## monoclinic ordered NiGe0.5Si0.5 [P21, monoclinic]
LAK results
near-Fermi-level density of states (DOS, window half-width ≈ 0.2 eV): 0.344 states/eV per atom

## cubic MgZrCoIn [F-43m, cubic]
DFT (PBEsol) results
electron effective mass m*: 1.25 mₑ

## tetragonal ordered Tl2Cd0.5Hg0.5SiS4 [P-42m, tetragonal]
MVS results
remark: doubtful
589 nm extinction coefficient: 0.028

## V2Al [Cmcm]
HSE06 hybrid DFT results
remark: without LO-TO splitting
highest Γ-point phonon frequency: 389 cm-1

## BeHg3Se2Te2 [Cmm2]
HSE06 hybrid DFT results
calculated band gap: 0.78 eV

## tetragonal Mg4CuGa [I422, tetragonal]
mBEEF results
volume: 18.7 Å³/atom

## trigonal InGaWO6 [P-31c, trigonal], uniaxially strained by -0.5% along [0001]
DFT (PBEsol) results
calculated minimum direct band gap: 2.734 eV

## A15 Ta3Sb
DFT (PBEsol) results
volume: 18.0 Å³/atom
expt.: volume = 18.24 Å³/atom (diffraction)

## Sr2Rh2GeSi [P4mm]
DFT (PBEsol) results
near-Fermi-level density of states (DOS, window half-width ≈ 0.2 eV): 0.528 states/eV per atom
Voigt–Reuss–Hill shear modulus: 31.02 GPa
Young's modulus (Voigt–Reuss–Hill average): 73.05 GPa
elastic constant C11: 128.5 GPa
elastic constant C12: 47.73 GPa
elastic constant C13: 21.61 GPa

## monoclinic Cd3SbCl3 [Pm, monoclinic]
DD-PBE0 results
calculated minimum direct band gap: 1.907 eV

## orthorhombic Cu2BiSbS2Cl4 [Amm2, orthorhombic]
PET-MAD-S 1.6+D3(BJ) (machine-learned potential) results
volume: 21.2 Å³/atom

## tetragonal SrAu2Zn2 [P4/nmm, tetragonal]
HISS+SOC results
near-Fermi-level density of states (DOS, window half-width ≈ 0.2 eV): 0.375 states/eV per atom

## tetragonal Cu7Pb [I4/mmm, tetragonal]
HISS results
remark: doubtful: it relaxed to a cell whose proportions differ from the given one's by over 8%
wavenumber of the lowest-lying optical phonon at the Brillouin zone centre (negative if imaginary): 65.55 cm-1

## orthorhombic NiPd4In [Cmmm, orthorhombic]
HISS results
remark: doubtful: it relaxed to a cell whose proportions differ from the given one's by over 8%
magnetic moment per atom: 0.17 Bohr magnetons per atom

## monoclinic AlSCl [P21/m, monoclinic]
PET-OMat-S+D3(BJ) (machine-learned potential) results
volume: 24.0 Å³/atom

## tetragonal Rb3NbO4 [I-42m, tetragonal]
HSE06 hybrid DFT results
volume: 24.6 Å³/atom

## trigonal Sc2Au4Cd3 [P-3m1, trigonal]
LAK results
remark: doubtful: it includes the strain energy of another functional's geometry
formation energy from the elements: -0.44 eV/atom

## trigonal Nb10Sn7 [P-31m, trigonal]
PET-OMat-S (machine-learned potential) results
K0: 144 GPa

## cubic La2FeScSe6 [Fm-3m, cubic], 1 GPa
DFT (PBEsol) results
volume: 22.5 Å³/atom

## NiAs-type PtSn [P63/mmc, hexagonal]
DFT (PBEsol) results
elastic constant C13: 95.98 GPa
elastic constant C33: 306.7 GPa
elastic constant C44: 64.50 GPa
ν_VRH: 0.354
longitudinal wave speed cL in a polycrystal: 4.024 km/s
isotropic aggregate VS: 1.912 km/s

## HfSi [F-43m]
MS-PBEl results
volume: 27.9 Å³/atom
expt.: HfSi (Pnma): volume = 16.97 Å³/atom (diffraction)

## rhombohedral Al6BP7 [R3m, rhombohedral]
PET-OMat-S (machine-learned potential) results
volume: 19.6 Å³/atom

## WZ aluminum arsenide, uniaxially strained by +2% along [0001]
GFN1-xTB (tight binding) results
volume: 21.9 Å³/atom
expt.: unstrained AlAs (F-43m): volume = 22.67 Å³/atom (diffraction)

## rhombohedral Ru3Ni2 [R-3m, rhombohedral]
DFT (PBEsol) results
magnetic moment per atom: 0.15 Bohr magnetons per atom